Calculated properties

revPBE run on ordered PbZr0.5Ti0.5O3 in P4/mmm, no. 123 finished: calculated direct band gap = 2.242 eV
HSEsol run on NaHZr2O5 in Cm finished: calculated direct band gap = 4.627 eV
AM05 run on Mn3Co2IrGe6 in Cmmm finished: near-Fermi-level density of states (DOS, window half-width ≈ 0.4 eV) = 0.658 states/eV per atom, degree of spin polarisation around EF = 4.13 %, max. atomic spin moment ms = 1.939 Bohr magnetons
DFT (PBE) run on HfS2, sheet, +1.5% biaxial strain in its plane finished: ionization potential = 6.50 eV
PET-OMat-S (machine-learned potential) run on PbLi2Sn in Fm-3m, no. 225 finished: lowest zone-centre optic mode frequency (negative when imaginary) = 16.75 1/cm
r2SCAN meta-GGA run on TiNb4VN6 in Pmm2, no. 25, at 8 GPa finished: maximum first-shell V–neighbour separation r_max = 2.164 Å, relative volume change = -2.385 %
DFT-LDA run on ordered Cd0.5Zn0.5Se in P3m1, no. 156 (remark: without LO-TO splitting) finished: highest-frequency Γ mode without LO–TO splitting = 225 1/cm
HSE06@PBE run on InAl2Sb3 in Imm2 finished: calculated direct band gap = 1.209 eV
HSE06 hybrid DFT run on TiSi3O8 in Pmm2, no. 25 finished: calculated E_gap = 3.49 eV
r2SCAN meta-GGA run on Ba2CaMn3O6 in Fmmm, no. 69 finished: net magnetic moment μ = 0.00 μB/atom
DFT (PBEsol) run on Sr2FeNbO6 in P4/mmm finished: net magnetic moment μ = 0.37 μB/atom
DFT (PBEsol) run on Hf2MoRu3Si3 in Amm2 finished: cell volume per atom = 14.8 Å³/atom
DFT (PBE) run on tetragonal SrRuO3 in I4/mcm, no. 140, +3% uniaxial strain along [001] finished: near-Fermi-level density of states (DOS, window half-width ≈ 0.2 eV) = 0.436 states/eV per atom, degree of spin polarisation around EF = -32.51 %, max. atomic spin moment ms = 1.362 Bohr magnetons, ΔE vs. the undeformed cell = 6.728 meV atom⁻¹, σ (uniaxial, tension positive) = 5.337 GPa; vs measured: SrRuO3 (Pnma): ordered moment 1.4 μB (for Ru, at a low temperature, by neutron diffraction, on a powder)
AM05 run on SbTe in P6_3/mmc, no. 194 (remark: doubtful: it includes the strain energy of another functional's geometry) finished: energy relative to the P-3m1 phase = 313.0 meV atom⁻¹
GFN1-xTB (tight binding) run on TaTi4C5 in R-3m, no. 166, -0.75% biaxial strain in the (0001) plane finished: ΔE vs. the undeformed cell = 1.713 meV atom⁻¹, mean in-plane normal stress in the tension-positive convention = -4.094 GPa
DFT (PBEsol) run on ordered Ba0.5Sr0.5RuO3 in Imm2, no. 44 finished: maximum first-shell O–neighbour separation r_max = 1.992 Å